DFT results

With PBEsol+DMFT, we obtain for Lu2IrCo (P4/mmm, #123) (at the lattice parameters of Sc2IrCo) a largest local d moment surviving at long times in the paramagnet of 0.306 μB, a maximum instantaneous local moment of a d shell of 1.428 μB and a quasiparticle mass renormalization of 1.480.
With SG4, we obtain for Rb2CaSn2Se4 (C2/m) a computed direct band gap of 0.785 eV.
With HISS+SOC, we obtain for Ba3ZnAlSn2 (Imm2) a density of states within about 0.2 eV of the Fermi energy of 0.415 states/eV per atom.
With r²SCAN, we obtain for Hf5Te4 (I4/m, #87) ([001]–[100] shear strain: +1.5%) a density of states within about 0.2 eV of the Fermi energy of 0.533 states/eV per atom, an E_strain of 0.940 meV/atom and a shear stress σs of 0.826 GPa.
Calculations on GeAt2 (P6_3mc, #186) with HSE yield a computed direct band gap of 1.818 eV and a hole eff. mass (directional harmonic avg.) of 1.062 m_0.
Calculations on Ti6Fe5Al (Immm) with GGA-PBEsol yield a density of states within about 0.4 eV of the Fermi energy of 0.855 states/eV per atom.
With r²SCAN+D3(BJ), we obtain for CH7Ga3O (P-1) a formation enthalpy of 0.1 eV/atom.
With HSE, we obtain for Ba2MgMoO6 (P4/mmm) (P4/mmm order with 67% unlike pairs) a computed E_gap of 1.9 eV. Experimentally, Ba2MgMoO6 (Fm-3m) has a band gap of 2.7 eV (powder, diffuse reflectance).
Calculations on Hf2InN (R-3m) with HSE (remark: doubtful: it includes the strain energy of another functional's geometry) yield a formation enthalpy of -1.1 eV/atom.
Calculations on C14H8S2 (P2_1/c, #14) (at p = 2 GPa) with MACE-MPA-0+D3(BJ) (machine-learned potential) yield a mean atomic volume of 10 Å³/atom.
With rev-vdW-DF2, we obtain for PbBi2Te2Se2 (P2/m, #10) (+3% [100] uniaxial strain, lateral dimensions fixed) (remark: doubtful) a hole eff. mass (directional harmonic avg.) of 0.187 m_0.
With GGA-PBEsol, we obtain for Cu5InF8 (C2/m) (remark: doubtful: it relaxed to a cell whose proportions differ from the given one's by over 8%) an electron band mass of 1.92 m_0.
Calculations on SiCl2F3I (Cmce, #64) (at p = 0.5 GPa) with rVV10 yield a hole eff. mass (directional harmonic avg.) of 1.247 m_0.
Calculations on Mo3Co4Sn2 (P-3m1, #164) with PBEsol+DMFT yield a largest local d moment surviving at long times in the paramagnet of 0.812 μB, a maximum instantaneous local moment of a d shell of 1.813 μB and a quasiparticle mass renormalization of 1.950.
With HSE, we obtain for La5Ag2Sn (I4/mcm, #140) (remark: doubtful: it includes the strain energy of another functional's geometry) a formation enthalpy of -0.4 eV/atom.
With HLE16, we obtain for Ca2UP2O10 (C2/m) a computed E_gap of 1.1 eV.
Calculations on RaSb2O6 (P-31m) with SCAN0 yield a computed direct band gap of 5.735 eV.
With r²SCAN, we obtain for CoPd3Ni4 (I4/mmm, #139) a polycrystalline longitudinal sound velocity of 5.418 km/s, a shear sound speed (polycrystalline) of 2.759 km/s and a ΘD (elastic) of 397.7 K.
With r²SCAN, we obtain for PbSnS3 (P4/mbm, #127) (remark: doubtful: the gap is so narrow that the bands may be inverted) a hole eff. mass (directional harmonic avg.) of 0.508 m_0.
With HSE, we obtain for KHg2PSe4 (I222, #23) a formation enthalpy of -0.4 eV/atom.
Calculations on Sc4RuCo (I422) (at 4 GPa) with r²SCAN yield a density of states within about 0.2 eV of the Fermi energy of 0.906 states/eV per atom.
With LAK, we obtain for TaCu2Al (P6_3/mmc, #194) (remark: doubtful: it includes the strain energy of another functional's geometry) a formation enthalpy of 0.0 eV/atom.
Calculations on Rh6AgAuZn4 (I4/mmm) with HSE yield a computed E_gap of 0.0 eV.
Calculations on Ni2GaSnAl (P2/m, #10) with HSE yield a computed E_gap of 0.0 eV.
Calculations on Mg3ZnPb2S4Se2 (P1, #1) ((001) biaxial strain, ε = +1.5%) with HSE yield a computed direct band gap of 2.837 eV, an E_strain of 1.837 meV/atom and an average in-plane stress (σxx + σyy)/2 (tensile > 0) of 0.786 GPa.
Calculations on LaCu3O4 (Pm-3n, #223) (at p = 12 GPa) with PBEsol+D3(BJ)+U yield a density of states within about 0.4 eV of the Fermi energy of 0.361 states/eV per atom.
With GGA-PBEsol, we obtain for ordered Mg0.8Zn0.2S (R-3m, #166) a hole eff. mass (directional harmonic avg.) of 0.870 m_0, an isotropic shear modulus μ (Hill approximation) of 51.73 GPa, a Hill Young's modulus EH of 128.4 GPa, an elastic stiffness coefficient c11 of 153.0 GPa and an elastic stiffness coefficient c12 of 49.49 GPa.
With BEEF-vdW, we obtain for Hg3Zn4Te7 (Cm) (remark: doubtful: the gap is so narrow that the bands may be inverted) a hole eff. mass (directional harmonic avg.) of 0.065 m_0.
With r²SCAN+SOC, we obtain for Mn3Ge (Pm-3m) (spins up-up-down) (remark: doubtful: it includes the strain energy of another functional's geometry) a relative total energy (ferromagnetic start = 0) of -161.2 meV per Mn atom.
With rVV10, we obtain for C32H30O8S2 (P-1) (at 1 GPa) (remark: doubtful) a hole eff. mass (directional harmonic avg.) of 5.340 m_0.
With r²SCAN, we obtain for Ta5Sn (Cmmm, #65) a formation enthalpy of 0.0 eV/atom.
Calculations on MnGe4S5 (I4, #79) (AFM, alternating (101) planes) with HSE yield a highest spin moment of any atom of 4.462 μB.